DFT results

* Ba4SeSTe2 (Pmm2): PET-OMAD-S (machine-learned potential) V/N 37.7 Å^3/atom
* intermetallic Sr₂Pb (Pnma): PET-OMat-S (machine-learned potential) V/N 39.9 Å^3/atom; vs experiment: volume = 38.47 Å³/atom (diffraction)
* yttrium rhodium aluminum germanide (Y₂RhAl₄Ge₂) (I4/mmm): r2SCAN+rVV10 V/N 18.9 Å^3/atom
* Ge2SbSe3 (P21/m): rVV10 V/N 27.3 Å^3/atom
* intermetallic V₂W₅ (C2/m): GGA-PBEsol V/N 14.9 Å^3/atom
* Ti3W (Cmcm): PET-OMat-S (machine-learned potential) V/N 16.6 Å^3/atom
* SnMg₃STeSe₂ (Cm): PET-MAD-S 1.6 (machine-learned potential) V/N 23.2 Å^3/atom
* palladium platinum silver oxide (PdPtAg₂O₄) (P2/m): r2SCAN-L V/N 13.6 Å^3/atom
* Ta2NbO6 (P42/mnm): MACE-MPA-0 (machine-learned potential) V/N 12.1 Å^3/atom
* Cd2HgS2Se (Cmc21): GGA-PBEsol V/N 26.0 Å^3/atom
* intermetallic Mg₂Rh₂Al (P4/mbm): GGA-PBEsol V/N 16.3 Å^3/atom
* cerium titanium germanide (CeTiGe) (P4/nmm): CHGNet 0.3.0 (machine-learned potential) V/N 22.1 Å^3/atom
* indium sulfide (In₂S₃) (Fddd): r2SCAN meta-GGA V/N 23.1 Å^3/atom; vs experiment: In2S3 (R-3c): volume = 21.83 Å³/atom (diffraction)
* MgRb₂HF₃ (Immm): r2SCAN+rVV10 V/N 15.9 Å^3/atom
* LaSeO₃F (P2₁/m): r2SCAN meta-GGA V/N 19.5 Å^3/atom
* auricupride (Cu₃Au): EAM (force field) V/N 13.2 Å^3/atom; vs experiment: volume = 13.08 Å³/atom (diffraction)
* AlB2-type MgB2 (P6/mmm): OFR2 V/N 9.5 Å^3/atom; vs experiment: volume = 9.68 Å³/atom (diffraction)
* W₂VCN₂ (P6̄m2): r2SCAN+SOC V/N 9.7 Å^3/atom
* niobium molybdenum selenide (NbMo₂Se₆) (Cm): r2SCAN+D3(BJ) V/N 20.8 Å^3/atom
* barium strontium nickel hydride (BaSrNiH₄) (Cmcm): GGA-PBEsol V/N 15.1 Å^3/atom
* rubidium gallium phosphide (RbGaP) (C2/m): r2SCAN meta-GGA V/N 25.6 Å^3/atom
* intermetallic AgCu₉ (P4/m): SevenNet-l3i5 (machine-learned potential) V/N 12.5 Å^3/atom
* BaPt2GeBi (P21/m): GGA-PBEsol V/N 22.9 Å^3/atom
* intermetallic PdNiIn₂Bi (P3m1): GGA-PBEsol V/N 20.2 Å^3/atom
* tantalum niobium boride (TaNb₂B₄) (Immm): OFR2 V/N 10.3 Å^3/atom
* In4GaPSb4 (Cm): GGA-PBEsol V/N 31.3 Å^3/atom
* tantalum arsenide (TaAs₂) (C2/m): PET-MAD-S 1.6 (machine-learned potential) V/N 18.1 Å^3/atom
* GaY₃Se₄S₂ (P1): MACE-MPA-0 (machine-learned potential) V/N 25.4 Å^3/atom
* Pd7CuAs2 (I4/mmm): PET-OMAD-S (machine-learned potential) V/N 15.4 Å^3/atom
* Zn₂CdMgSe₃S (Cm): MACE-MPA-0 (machine-learned potential) V/N 25.2 Å^3/atom
* intermetallic Ni₂PtAgCu₄ (Pmm2): r2SCAN meta-GGA V/N 12.4 Å^3/atom
* titanium selenide (TiSe₂) (Pca2₁): GGA-PBEsol V/N 19.7 Å^3/atom; vs experiment: TiSe2 (P-3m1): volume = 21.80 Å³/atom (diffraction)